DFT results

At the r2SCAN level, Ti<sub>2</sub>Ru (Cmcm) shows a volumetric mass density of 7.173 g/cm³, a mean nearest-neighbour distance of 2.599 Å, a lattice parameter a of 3.092 Å, a lattice parameter b of 13.29 Å, a lattice parameter c of 4.434 Å and a min. NN distance for Ru of 2.579 Å. According to r2SCAN, ordered Mg<sub>0.25</sub>Cd<sub>0.25</sub>Zn<sub>0.5</sub>Te (R3m) has a directional harmonic mean hole mass ⟨1/m<sub>h</sub>*⟩⁻¹ of 0.294 m0. At the PBEsol level, HfIn<sub>2</sub> (P4/mmm) shows an elastic stiffness constant C<sub>13</sub> of 59.73 GPa, an elastic stiffness constant C<sub>33</sub> of 171.2 GPa, an elastic stiffness constant C<sub>44</sub> of 20.65 GPa, an isotropically averaged Drude plasma energy of 5.282 eV, an ab-plane unscreened plasma frequency of 5.783 eV and a Drude ħω_p (c-axis component) of 4.101 eV. According to r2SCAN, Pt2AuIn (P4/mmm) has an elastic stiffness constant C<sub>13</sub> of 165.7 GPa, an elastic stiffness constant C<sub>33</sub> of 255.1 GPa, an elastic stiffness constant C<sub>44</sub> of 76.13 GPa, a Poisson's ratio (Hill) of 0.352, a polycrystalline P-wave velocity of 3.973 km/s and a transverse wave speed c<sub>T</sub> in a polycrystalline solid of 1.897 km/s. According to MACE-MPA-0 (machine-learned potential), Ta<sub>3</sub>WCo<sub>2</sub> (Fmm2) (-0.75% biaxial strain in the (001) plane) (remark: without LO-TO splitting) has a highest optical phonon frequency at Γ of 236 cm^-1. According to PBEsol, Al<sub>2</sub>BP<sub>2</sub>As (I-4m2) (+2% uniaxial strain along [100]) has a V/N of 18.2 Å^3/atom. According to LDA+SOC, InAl<sub>2</sub> (R-3m) has an electronic density of states near the Fermi level (within about 0.2 eV) of 0.383 states/eV per atom. At the HSE06 level, ordered Ga<sub>0.4</sub>Al<sub>0.6</sub>Sb (I-4m2) shows a V/N of 29.2 Å^3/atom. According to PBEsol, TiTa<sub>2</sub>B<sub>4</sub> (Immm) has an elastic Debye temperature θ<sub>D</sub> of 715.5 K. At the rVV10 level, sulfur mononitride (NS) (P2<sub>1</sub>/c) (at 3 GPa) shows a V/N of 14.9 Å^3/atom. At the PBEsol level, ordered PbSnS<sub>0.5</sub>Se<sub>1.5</sub> (Pmm2) shows a lowest zone-center optical phonon frequency (negative if imaginary) of -89.65 cm^-1. According to HISS+SOC, In2PSb (R3m) has a V/N of 29.6 Å^3/atom. At the HSE06 level, Ga3AlAsSb3 (P3m1) shows a lowest zone-center optical phonon frequency (negative if imaginary) of 40.89 cm^-1. At the CHGNet 0.3.0+D3(BJ) (machine-learned potential) level, zinc telluride (ZnTe) (F-43m) (+1.2% uniaxial strain along [110]) shows a V/N of 28.3 Å^3/atom. Measurements on unstrained ZnTe (F-43m) find a volume of 28.22 Å³/atom (diffraction). According to HSE06, Cs<sub>2</sub>MoOBr<sub>5</sub> (I4mm) (+3% biaxial strain in the (001) plane, other dimensions held) has a largest local magnetic moment (spin contribution) of 0.482 μB, a strain-induced change in total energy of 3.124 meV/atom and a ⟨σ<sub>∥</sub>⟩ (tension positive) of 0.427 GPa. According to r2SCAN, ordered CdS<sub>0.25</sub>Te<sub>0.375</sub>Se<sub>0.375</sub> (P1) has a formation energy from the elements of -0.69 eV/atom. At the HISS+SOC level, ordered AlI<sub>0.5</sub>Br<sub>0.5</sub> (C2/m) shows a calculated bandgap energy of 1.35 eV. At the PBEsol level, ecandrewsite (zinc metatitanate) (-1.2% biaxial strain in the (0001) plane) shows a strain-induced change in total energy of 3.794 meV/atom and a ⟨σ<sub>∥</sub>⟩ (tension positive) of -5.003 GPa. According to r2SCAN+rVV10, ordered Cd<sub>0.25</sub>Zn<sub>0.75</sub>S (R3m) (at 0.5 GPa) has a V/N of 20.5 Å^3/atom. At the r2SCAN+rVV10 level, ordered Cd<sub>0.5</sub>Zn<sub>0.5</sub>Se<sub>0.25</sub>Te<sub>0.75</sub> (P3m1) shows a directional harmonic mean hole mass ⟨1/m<sub>h</sub>*⟩⁻¹ of 0.245 m0. At the PBEsol level, Fr2CsBiH2F4 (I4/mmm) shows a V/N of 25.3 Å^3/atom. According to PBEsol, In3SbTe2 (I4/mmm) has a lowest zone-center optical phonon frequency (negative if imaginary) of 26.51 cm^-1. At the MACE-MPA-0 (machine-learned potential) level, MnMo<sub>3</sub>Co<sub>4</sub> (I4/mmm) shows a V/N of 12.4 Å^3/atom. At the MACE-MPA-0 (machine-learned potential) level, ordered Zn<sub>0.25</sub>Cd<sub>0.75</sub>S (I-42m) shows a formation energy from the elements of -0.68 eV/atom.